First-principles data

Within r2SCAN, Cs2CO3 (P21/c) is found to have a cohesion energy of 4.80 eV/atom. Within r²SCANh, rock-salt EuSe (Fm-3m) (remark: without LO-TO splitting) is found to have a top zone-centre optical mode of 125 cm⁻¹. In the lab, EuSe (Fm-3m) shows a zone-centre TO phonon of 127.8 cm⁻¹ (cubic, 300 K, IR measurement). BaV2O6·H2O (P212121) was studied in HSEsol, where its calculated Eg (direct) equals 4.94 eV. Within r²SCAN+U, layered LiVO2 (R-3m) is found to have a longitudinal sound speed cl of 7.56 km/s, a speed of sound (shear) of 4.43 km/s and a ΘD of 694 K. zincite (zinc oxide) (single point on the r2SCAN geometry) was studied in TASK, where its calculated electronic band gap equals 2.07 eV. Experimentally, it has a band gap of 3.35 eV (hexagonal). Na2CdSnS4 (C2) was studied in HSE06+D3, where its V/N equals 25.1 Å^3/atom. Within HSE06, corrected for spin-orbit coupling, RbSb (P2_12_12_1) is found to have an E_form of -0.49 eV/atom. In experiments on it, the formation enthalpy is -100 kJ/mol (298.15 K, National Bureau of Standards selected value). Within PBEsol, filled skutterudite EuOs4Sb12 is found to have a lattice parameter a of 9.311 Å. In the lab, EuOs4Sb12 (Im-3) shows a = 9.319 Å (filled skutterudite). Within revTPSS, hexacarbonylchromium (Pnma) (remark: it relaxed far from the starting structure) is found to have an E_form of -0.78 eV/atom. Within r²SCAN-L, tantalum(V) nitride (Cmcm) is found to have a lattice parameter a of 3.886 Å, a unit-cell parameter b of 10.293 Å and a lattice parameter c of 10.322 Å. Experiment gives it a = 3.886, b = 10.212, c = 10.262 Å (diffraction, on the paper's own axes). Within LDA, europium oxysulfate (C2/c) is found to have a V/N of 11.8 Å^3/atom. Experiment gives it a volume of 12.36 Å³/atom (diffraction). hexagonal tungsten carbide was studied in HSE06, where its ΘD equals 680 K. Measurements on it find a Debye temperature of 453 K. D022 VAl3 (I4/mmm) was studied in rVV10, where its V/N equals 14.7 Å^3/atom. magnesite (magnesium carbonate) was studied in r²SCANh, where its lattice parameter a equals 4.623 Å and its lattice parameter c equals 14.923 Å. In experiments on it, a = 4.6, c = 14.91 Å (G0_1 type). Within PBEsol, BaSm2ZnO5 (Pnma) is found to have an E_form of -2.88 eV/atom. BaNd2Ti3O10 (P2_1/m) was studied in B3LYP (remark: it relaxed far from the starting structure; 4f levels left out), where its calculated electronic band gap equals 4.22 eV. Cr5B3 (I4/mcm) was studied in AM05, where its lattice parameter a equals 5.379 Å and its lattice parameter c equals 9.842 Å. Experimentally, it has a = 5.473 Å (tetragonal). Within BEEF-vdW, γ-Ni31Si12 is found to have a magnetic moment per atom of 0.00 μB per atom. cubic perovskite barium zirconate was studied in B3LYP, where its total (electronic + ionic) dielectric constant equals 59.2. As measured, BaZrO3 (Pm-3m) has a static permittivity of 43 (cubic perovskite). Zr5Sn3 (P6_3/mcm) was studied in revPBE, where its V/N equals 23.2 Å^3/atom. NaLuS2 (R-3m) was studied in BLYP, where its V/N equals 23.0 Å^3/atom. Experiment gives NaLuS2 (R-3m) a volume of 21.49 Å³/atom (293 K, diffraction). Na2IrO3 (C2/m) was studied in revTPSS, where its magnetic moment per atom equals 0.17 μB per atom. Within r²SCAN-L, rock salt strontium sulfide (Fm-3m) (remark: without LO-TO splitting) is found to have a top zone-centre optical mode of 188 cm⁻¹. In the lab, it shows a zone-centre TO phonon of 194 cm⁻¹ (NaCl type). orthorhombic yttrium orthoferrite (Pnma) was studied in B3LYP, where its m_spin(Fe) equals 3.92 μ_B.